First-principles data

When BaMgCd₄Sb₄ (P2/m, monoclinic) is calculated with PBE, the atomic volume is 30.4 A^3/atom.
When Ge5Si3 (Cm) (-4.5% biaxial strain in the (001) plane) is calculated with PET-OMAD-S (machine-learned potential), the atomic volume is 20.3 A^3/atom.
When Ge₅Sn₃ (P3m1, trigonal) (ε_biax = -3% in the (112̄0) plane) is calculated with PBE+D3, the atomic volume is 27.1 A^3/atom.
When GeSiO4 (P321) (-0.8% biaxial strain in the (0001) plane) is calculated with rigid-ion Morse (force field), the atomic volume is 17.9 A^3/atom.
When YSc₂AlN₄ (P2/m, monoclinic) ([010] axis strained uniaxially by -1.5%) is calculated with PET-OMAD-S (machine-learned potential), the atomic volume is 11.3 A^3/atom.
When GeCo (Pm-3m) is calculated with SCAN, the atomic volume is 12.1 A^3/atom.
When In3Al3N5P (P3m1) is calculated with PBEsol, the atomic volume is 14.4 A^3/atom.
We ran CHGNet 0.3.0 (machine-learned potential) on cubic perovskite YAlO3 (Pm-3m) and found that its atomic volume is 10.2 A^3/atom. In the lab, YAlO3 (P63/mmc) shows a volume of 12.34 Å³/atom (diffraction).
We ran PBE on CdHgBeTe₃ (P3m1, trigonal) ([11̄00] axis strained uniaxially by +0.75%) and found that its atomic volume is 31.7 A^3/atom.
When MnNi (R3̄m, rhombohedral) is calculated with WC (remark: not the ground state; doubtful), the atomic volume is 10.3 A^3/atom. Experiment gives MnNi (P4/mmm) a volume of 11.89 Å³/atom (diffraction).
When TiGe2O6 (C2) (+1.5% uniaxial strain along [001]) is calculated with PBEsol, the atomic volume is 15.4 A^3/atom.
We ran PET-OMat-S (machine-learned potential) on Li₂TaSbO₆ (R3, rhombohedral) and found that its atomic volume is 10.7 A^3/atom.
When Sr₂Br₃I (P6̄m2, hexagonal) (ε_biax = +1.5% in the (101̄0) plane) is calculated with LDA, the atomic volume is 46.1 A^3/atom.
When SnGe₄Si (P3m1, trigonal) is calculated with r2SCAN, the atomic volume is 24.2 A^3/atom.
We ran RPBE on Al₂Re (P3̄m1, trigonal) and found that its atomic volume is 14.8 A^3/atom.
We ran RPBE on InAl5Sb6 (P3m1) and found that its atomic volume is 31.9 A^3/atom.
When In₆PAs₅ (P3m1, trigonal) is calculated with PET-OMAD-S (machine-learned potential), the atomic volume is 27.8 A^3/atom.
When Al₃P₂As (Imm2, orthorhombic) is calculated with PET-OMAD-S (machine-learned potential), the atomic volume is 21.2 A^3/atom.
We ran PBE on InGa₂P₂Sb (Imm2, orthorhombic) and found that its atomic volume is 25.6 A^3/atom.
We ran PBEsol on CdZnSe₂ (P3m1, trigonal) and found that its atomic volume is 25.3 A^3/atom.
When Cd₃ZnSe₄ (P3m1, trigonal) ([112̄0] axis strained uniaxially by +3%) is calculated with PBEsol, the atomic volume is 26.8 A^3/atom.
We ran PET-OMat-S (machine-learned potential) on rock-salt MgS (Fm-3m) (+0.75% biaxial strain in the (111) plane) and found that its atomic volume is 18.0 A^3/atom. When unstrained MgS (Fm-3m) is measured, the volume is 17.61 Å³/atom (diffraction).
When silica (SiO₂) (Cc, monoclinic) (at 4 GPa) is calculated with MACE-MPA-0 (machine-learned potential), the atomic volume is 13.7 A^3/atom. Measurements on SiO2 (Cc) at ambient pressure find a volume of 14.74 Å³/atom (diffraction).
We ran r2SCAN on InGaTe3 (C2/m) and found that its atomic volume is 31.9 A^3/atom.